Calculated properties

Q: What does WC give for BiInAu3 (P3m1) (+3% biaxial strain in the (0001) plane)?
A: The volume per atom is 23 Å³ per atom.

Experiment gives FeCuO2 (delafossite, rhombohedral, R-3m) a saturation moment per atom of 1.25 μB (powder, in a saturating field, 8 K, pulsed-field magnetization).
Task: estimate the MS2 result for FeCuO2 (C2/m).
Answer: magnetization M 0.0 μB/atom

Q: What does HSE06+BSE give for SnBi2SrO6 (R3)?
A: The EB of the lowest-lying direct exciton is 0.465 eV, the energy of the lowest optically active exciton is 3.792 eV and the RI at 589 nm (incl. excitons) is 2.492.

Q: What does PBEsol give for RuNiPt6Rh4 (P-1)?
A: The E_form is 0.0 eV atom⁻¹.